Compound, Symmetry, System, lab value, Theory, Remark, Theoretical electronic band gap [eV]
wurtzite MgTe, P63mc, -, "band gap 3.49 eV (β, wurtzite, direct)", DFT (PBE), -, 2.33
SrMgF4 (strontium magnesium fluoride), "P2_1, monoclinic", -, -, r2SCANh, -, 8.81
SbTeI (antimony telluroiodide), "C2/m, monoclinic", -, "SbTeI (phase not stated): optical gap 1.25 eV (along c, light polarised E parallel to c)", optB88-vdW, -, 0.78
ICl (iodine chloride), "P2_1/c, monoclinic", -, -, "HSE06, corrected for spin-orbit coupling", it relaxed far from the starting structure, 2.96
CaV2O6 (calcium metavanadate), "C2/m, monoclinic", at the r2SCAN geometry, -, hybrid DFT (HSE06), -, 4.50
cubic disodium sulfide, -, -, -, r2SCANh, -, 3.65
BiVO2(SeO3)2, "P2_1/c, monoclinic", -, -, RPBE, it relaxed far from the starting structure, 3.12
dysprosium nickel antimonide DyNiSb, "F-43m, cubic", -, band gap 0.13 eV (quoted experiment), HSE06+D3, 4f levels left out, 0.48
rocksalt calcium selenide, "Fm-3m, cubic", -, "band gap 3.85 eV (NaCl type, single crystal, 2 K, indirect, X conduction band to Γ valence band)", hybrid DFT (HSE06), -, 3.02
YAG (yttrium aluminum garnet), "Ia-3d, cubic", at the r2SCAN geometry, band gap 6.5 eV, DD-r2SCANH with spin-orbit coupling, -, 7.77
CuInTe2 (copper indium telluride), "I-42d, tetragonal", r2SCAN+rVV10 optimized structure, band gap 0.96 eV, HSE06 with spin-orbit coupling, -, 0.77
MnGeAs2, I-42d, on the r2SCAN structure, -, r2SCANh, -, 1.66